{"formula": "Na6GeS", "sg": "P-6m2", "case": "at 1 GPa", "xc": "PBE", "average DOS within approximately ±0.2 eV of the Fermi level [states/eV per atom]": 0.269}
{"formula": "ZrNb5N6", "sg": "R32", "xc": "PET-MAD-S 1.6 (machine-learned potential)", "atomic volume [Å^3/atom]": 10.9}
{"formula": "In4PSb3", "sg": "P-4m2", "case": "using the In4AsSb3 cell parameters", "xc": "PET-MAD-S 1.6 (machine-learned potential)", "G_Hill [GPa]": 22.71, "modulus of elasticity (Hill average) [GPa]": 57.91, "elastic constant C11 [GPa]": 78.61, "elastic constant C12 [GPa]": 17.37, "elastic constant C13 [GPa]": 32.99, "elastic constant C33 [GPa]": 61.87}
{"formula": "Mo2S3Se", "case": "sheet, +1.5% uniaxial strain along a shortest lattice vector, other dimensions held", "xc": "PBEsol", "remark": "doubtful", "direction-averaged hole mass m_h (harmonic mean) [m_0]": 0.584}
{"formula": "GaAlNAs", "sg": "P3m1", "xc": "PBE", "atomic volume [Å^3/atom]": 16.7}
{"formula": "CuInW2O8", "sg": "P2", "xc": "LDA", "theoretical band gap [eV]": 0.64}
{"formula": "TiHf2NbO8", "sg": "C2/m", "xc": "HSE03", "net spin moment [μB per atom]": 0.08}
{"formula": "Na2Si2Se5", "sg": "Cmcm", "case": "(100) in-plane biaxial strain of -0.75%", "xc": "HSE06@PBE", "theoretical band gap [eV]": 3.49}
{"formula": "TlCl", "sg": "Pm-3m", "experiment": "volume 29.68 Å³/atom (diffraction)", "xc": "PBE", "atomic volume [Å^3/atom]": 29.6}
{"formula": "PtNi4Si10", "sg": "Immm", "xc": "PET-OMat-S (machine-learned potential)", "wavenumber of the lowest-lying optical phonon at the Brillouin zone centre (negative if imaginary) [cm-1]": 67.42}
{"formula": "ZnSnPAs", "sg": "I212121", "xc": "PBE", "formation enthalpy [eV per atom]": -0.19}
{"formula": "VMo3C2", "sg": "Pc", "xc": "PET-OMAD-S (machine-learned potential)", "bulk modulus K [GPa]": 270}